Q: What does MACE-MPA-0+D3(BJ) (machine-learned potential) give for Ga8SnGeO16 (P-1)?
A: The volume is 11.5 Å³/atom.

Task: estimate the DFT-PBE result for ZrVSi2 (zirconium vanadium silicide) (Pmmm).
Answer: volume 15.6 Å³/atom

Task: estimate the DFT-PBEsol result for TiTa2N3 (titanium tantalum nitride) (I4/mmm).
Answer: volume 10.2 Å³/atom

Task: estimate the rigid-ion Morse (force field) result for GeSi2O6 (C2) (+0.5% (001) biaxial strain).
Answer: volume 13.9 Å³/atom

Task: estimate the DFT-PBE result for Ge5C3 (P-43m) (-1% [001] uniaxial strain).
Answer: volume 14.8 Å³/atom

Task: estimate the DFT-PBE result for SnGe5Si2 (R3m) (at 3 GPa).
Answer: volume 23.3 Å³/atom

Task: estimate the DFT-PBEsol result for sodium perrhenate (I41/amd).
Answer: volume 16.7 Å³/atom

Q: What does PBE+D3(BJ) give for MoReSe4 (P-3m1)?
A: The volume is 19.4 Å³/atom.

Q: What does PET-MAD-S 1.6 (machine-learned potential) give for wurtzite silicon carbide (+1.2% (10-10) biaxial strain)?
A: The volume is 10.6 Å³/atom.
Experimentally, unstrained SiC (P63mc) has a volume of 10.34 Å³/atom (diffraction).

Q: What does PET-MAD-S 1.6 (machine-learned potential) give for PdCoOSe (R3m)?
A: The volume is 13.8 Å³/atom.

Q: What does DFT-PBEsol give for layered perovskite Sr2MoO4 (I4/mmm)?
A: The volume is 13.8 Å³/atom.

Q: What does CHGNet 0.3.0 (machine-learned potential) give for hcp Re (P63/mmc)?
A: The volume is 15.1 Å³/atom.
When it is measured, the volume is 14.71 Å³/atom (diffraction).

Task: estimate the DFT (LDA) result for romarchite (tin monoxide).
Answer: volume 16.6 Å³/atom
As measured, it has a volume of 18.13 Å³/atom (296 K, diffraction).

Task: estimate the PET-OMAD-S (machine-learned potential) result for the Ni-Pd-In compound NiPd2In (F-43m) (under 2 GPa).
Answer: volume 14.6 Å³/atom

Task: estimate the MACE-MPA-0 (machine-learned potential) result for CsRbHfF6 (cesium rubidium hafnium fluoride) (P3m1) (+1% [11-20] uniaxial strain).
Answer: volume 20.0 Å³/atom

Q: What does rev-vdW-DF2 give for In2AsBr (P-6m2)?
A: The volume is 37.3 Å³/atom.

Task: estimate the PET-OMat-S (machine-learned potential) result for half-Heusler LuPdBi (F-43m).
Answer: volume 24.6 Å³/atom

Task: estimate the PET-OMat-S+D3(BJ) (machine-learned potential) result for α-hafnium nitride bromide (under 6 GPa).
Answer: volume 18.7 Å³/atom
In experiments on HfNBr (Pmmn) at ambient pressure, the volume is 21.12 Å³/atom (diffraction).

Q: What does PET-MAD-S 1.6 (machine-learned potential) give for GaAl4P5 (gallium aluminum phosphide) (I-4m2) (-0.5% (001) biaxial strain)?
A: The volume is 20.4 Å³/atom.

Q: What does rev-vdW-DF2 give for HfIr3Rh3As4 (Amm2) (+1% biaxial strain in the (100) plane)?
A: The volume is 16.0 Å³/atom.

Q: What does DFT-PBE give for InSb (Pmmn) (-0.5% biaxial strain in the (100) plane)?
A: The volume is 28.8 Å³/atom.
Measurements on unstrained InSb (F-43m) find a volume of 33.85 Å³/atom (diffraction).

Task: estimate the DFT-PBEsol result for the Cd-Cu compound Cd3Cu5 (Pmm2).
Answer: volume 14.6 Å³/atom

Q: What does DFT-PBE give for GaAlNAs (R3m)?
A: The volume is 16.6 Å³/atom.

Q: What does MACE-MPA-0 (machine-learned potential) give for Pb2FeNbO6 (lead iron niobium oxide) (P4/mmm)?
A: The volume is 13.4 Å³/atom.